Q: What does PET-OMat-S (machine-learned potential) give for hexagonal TaNbN2 [P-6m2]?
A: The G_H is 216.0 GPa, the Hill-averaged Young's modulus is 531.8 GPa, the elastic modulus C11 is 611.6 GPa, the elastic modulus C12 is 190.6 GPa, the elastic modulus C13 is 149.4 GPa and the elastic modulus C33 is 770.1 GPa.

Task: estimate the LDA result for ScGaAl2N4 [Pm].
Answer: effective mass of electrons 0.34 m_0

Q: What does rev-vdW-DF2 give for trigonal palladium thiophosphate [P-3m1] (-1% equibiaxial strain in (0001))?
A: The effective mass of electrons is 1.01 m_0.

Q: What does vdW-DF-cx give for rhombohedral MgZnO2 [R-3m] (-3% equibiaxial strain in (0001))?
A: The calculated E_gap is 2.82 eV.
When MgZnO2 (alloy, P63mc) is measured, the band gap is 4.5 eV (film).

Q: What does RPBE give for hexagonal NbMoN2 [P63/mmc]?
A: The density of states N(E) averaged over approximately E_F ± 0.2 eV is 0.334 states/eV per atom.

Q: What does LDA give for monoclinic TiPtNi2Si4 [Pm] (with the lattice vectors of HfPtNi2Si4)?
A: The density of states N(E) averaged over approximately E_F ± 0.2 eV is 0.476 states/eV per atom.

Q: What does revTPSS give for hexagonal iron(II) sulfide [P63/mmc]?
A: The volume per atom is 12.0 Å3/atom.
Experimentally, FeS (P-62c) has a volume of 15.09 Å³/atom (diffraction).

Q: What does LDA give for a freestanding sheet of MoReS4 (isotropic in-plane strain of +3%)?
A: The minimum optical phonon frequency ω_min at the Γ point (imaginary modes negative) is 118.3 1/cm.

Q: What does LDA give for trigonal InGa7P8 [P3m1] (+2% equibiaxial strain in (0001))?
A: The m_h* (harmonic average over directions) is 0.310 m_0, the total energy per atom referenced to zero strain is 9.343 meV atom⁻¹ and the average in-plane stress (tensile positive) is 3.689 GPa.

Q: What does r²SCAN give for hexagonal InGaO3 [P63/mmc]?
A: The calculated minimum direct band gap is 2.459 eV.
When InGaO3 (β-Ga2O3 type, C2/m) is measured, the band gap is 3.3 eV (approximate).

Q: What does PBE give for tetragonal InBSb2 [P-4m2] (remark: doubtful)?
A: The density of states N(E) averaged over approximately E_F ± 0.2 eV is 0.112 states/eV per atom.

Q: What does PBEsol give for α-MoSi2 [I4/mmm] (at 16 GPa)?
A: The volume per atom is 12.4 Å3/atom.
In the lab, MoSi2 (I4/mmm) at ambient pressure shows a volume of 13.42 Å³/atom (diffraction).